Simulation summary

TM predicts that SrBe2PAs (space group I4mm) has a hole effective mass (harmonic mean over directions) of 0.188 m0. vdW-DF2 predicts that Mg3CdZn2Se6 (space group P1) has a ΔH_f of -1.1 eV atom⁻¹. r²SCAN predicts that WNiCuAl (space group F-43m, no. 216) has an incompressibility of 211 GPa. LDA gives Ca3Au2 (space group P-3m1, no. 164) an electronic density of states near the Fermi level (within about 0.2 eV) of 0.771 states/eV per atom. PET-MAD-S 1.6 (machine-learned potential) gives Ba2PtSe (space group P4/mmm, no. 123) a softest optical mode frequency at q = 0 (negative if unstable) of 42.44 cm^-1, an average κ_L at 300 K of 3.457 W/(m·K), a phonon thermal conductivity perpendicular to the c-axis at 300 K of 3.771 W/(m·K), a c-axis lattice thermal conductivity at 300 K of 2.830 W/(m·K) and a lattice thermal conductivity (κ_xx + κ_yy + κ_zz)/3 at 300 K with one isotope per element of 3.494 W/(m·K). r2SCANh gives PbCdSSe (space group P3m1, no. 156) a calculated direct gap E_g,dir of 2.279 eV. PBEsol predicts that Au2HgSiTe4 (space group I-42m) has an average volume per atom of 30 Å³ per atom. PBEsol gives Na2HgS2 (space group I4/mmm, no. 139) (remark: doubtful) a hole effective mass (harmonic mean over directions) of 1.125 m0. Experimentally, unstrained CoPt (P4/mmm) has a = 2.691, c = 3.684 Å (diffraction). Experimentally, unstrained CoPt (phase not stated) has a density of 15.7 g/cm³ (X-ray density). r²SCAN predicts that fct CoPt (uniaxial strain ∥ [001]: +1%) has a cell length a of 2.666 Å, a c of 3.768 Å, a mass per unit volume of 15.75 g/cm³, a mean nearest-neighbour distance of 2.665 Å, a d_min(Pt–first shell) of 2.665 Å and a longest Pt bond length in the first coordination shell of 2.666 Å. r²SCAN gives Ta2Nb4CN2 (space group C2) an electrical resistivity at 300 K of 24 micro-ohm cm. PET-MAD-S 1.6 (machine-learned potential) predicts that RbLa2TlSe4 (space group P-6m2) has a VRH shear modulus G of 17.48 GPa, a VRH-averaged elastic modulus E of 44.42 GPa, an elastic constant C11 of 60.47 GPa, an elastic constant C12 of 23.57 GPa, an elastic constant C13 of 19.72 GPa and an elastic constant C33 of 46.74 GPa. HSE06 predicts that C15 TiCo2 (space group Fd-3m, no. 227) (+2% (110) biaxial strain) has an electronic density of states near the Fermi level (within about 0.2 eV) of 0.857 states/eV per atom, a strain energy E_s of 5.877 meV atom⁻¹ and a mean in-plane stress (negative in compression) of 5.635 GPa. rev-vdW-DF2 predicts that ScPb2TaO6 (space group Amm2) has a calculated direct gap E_g,dir of 2.928 eV. r2SCAN+D4 gives Cu2InGaSe4 (space group I-4) a ΔH_f of -0.4 eV atom⁻¹. r²SCAN gives TaAu5 (space group C2/m, no. 12) (P = 9 GPa) (remark: without LO-TO splitting) a maximum zone-center phonon frequency (no LO-TO splitting) of 174 cm^-1. PBEsol+SOC predicts that FeNi5 (space group P-62m, no. 189) has an electronic density of states near the Fermi level (within about 0.2 eV) of 1.084 states/eV per atom, a highest spin moment of any atom of 2.750 Bohr magnetons and a largest orbital moment magnitude on any atom of 0.048 Bohr magnetons. r2SCAN+SOC predicts that HfZrCN (space group I41md, no. 109) has an average volume per atom of 12 Å³ per atom. In experiments on unstrained MoN (P63mc), the band gap is 0 eV (a metal, no gap). HSE12s predicts that molybdenum mononitride (space group P63/mmc, no. 194) (uniaxial strain ∥ [0001]: +0.5%) has a calculated E_gap of 0.0 eV. In the lab, unstrained BaZrO3 (cubic perovskite, Pm-3m) shows a smallest direct gap of 4.89 eV (UV-visible transmittance). HSE06 predicts that barium zirconate (space group I4/mcm, no. 140) (+3% (001) biaxial strain) has a calculated direct gap E_g,dir of 4.520 eV. r²SCAN predicts that TaC (space group Cmcm) (remark: without LO-TO splitting) has a maximum zone-center phonon frequency (no LO-TO splitting) of 604 cm^-1. rigid-ion Morse (force field) predicts that ordered Mg0.75Zn0.25O (space group P-6m2, no. 187) (uniaxial strain ∥ [11-20]: +3%) has a strain energy E_s of 1.444 meV atom⁻¹ and a uniaxial stress σ (positive in tension) of 1.323 GPa. In experiments on CaGeO3 (perovskite, Pnma), the static permittivity is 25 (approximate, decompressed high-pressure phase, infrared reflectivity). PBEsol gives orthorhombic calcium metagermanate perovskite (uniaxial strain ∥ [001]: +1%) an ε(0) of 20. HSE06 gives PtCuAl2 (space group Cm) an electronic density of states near the Fermi level (within about 0.2 eV) of 0.187 states/eV per atom and a mean Fermi velocity ⟨v_F⟩ of 9.752 10⁵ m/s. r²SCAN predicts that CaSe2 (space group C2/c, no. 15) (remark: doubtful) has an ε(0) of 17.